Computed values

According to r2SCAN+U, KCo3O4 (Pmn21) has an enthalpy of formation of -1.27 eV atom⁻¹.

At the DFT (r2SCAN) level, MgSiO4H2 (Pm) shows an atomic volume of 7.2 Å3/atom.

According to DFT (r2SCAN), Bi2AcLi2K (P-3m1) has a compression modulus of 23 GPa.

At the r2SCAN+U fit to orders, Monte Carlo level, vanadium(III) oxyfluoride (Pmn21) shows a Curie point from a fit to magnetic orderings of 303 K.

At the r2SCAN+rVV10 level, T′-lanthanum cuprate shows an enthalpy of formation of -2.93 eV atom⁻¹.

According to a learned potential, harmonic, on a structure that the potential relaxed and DFT didn't, Cr(SO4)F (C2/c) has a wavenumber of the lowest-lying q = 0 optical phonon computed with an ML potential (negative for an unstable mode) of 100 cm^-1, a highest Γ-point phonon frequency without LO-TO splitting (machine-learning potential) of 1225 cm^-1, a lowest phonon frequency at cell-doubling wavevectors from a machine-learning potential (negative if imaginary) of 73 cm^-1, a frequency of the most unstable phonon mode with a machine-learned interatomic potential (negative, or 0 if all modes are stable) of 0 cm^-1, a MLIP maximum phonon frequency of 1277 cm^-1 and a mean phonon frequency ⟨ω⟩ (MLIP) of 510 cm^-1.

According to PBE force theorem, VCo3Se4 (P-43m) (transition: Curie) has a Weiss constant θ from force-theorem Jij of -479 K.

At the DFT (r2SCAN) level, AlRh4Mn2Si (R-3m) shows a magnetic moment per atom of 1.14 Bohr magnetons per atom.

At the hybrid DFT (HSE06) level, VKO2 (I-42d) shows a theoretical smallest valence-to-conduction band separation at the same k-point of 1.92 eV.

According to DFT (PBE), trimanganese silicide (P63/mmc) has an atomic volume of 11.5 Å3/atom. In the lab, Mn3Si (Fm-3m) shows a volume of 11.71 Å³/atom (diffraction).

According to hybrid DFT (HSE06), NbAcO4 (I41/a) has a theoretical bandgap energy of 6.04 eV.

According to DFT (PBE), ZnOs6B3 (P-6m2) has an atomic volume of 12.0 Å3/atom.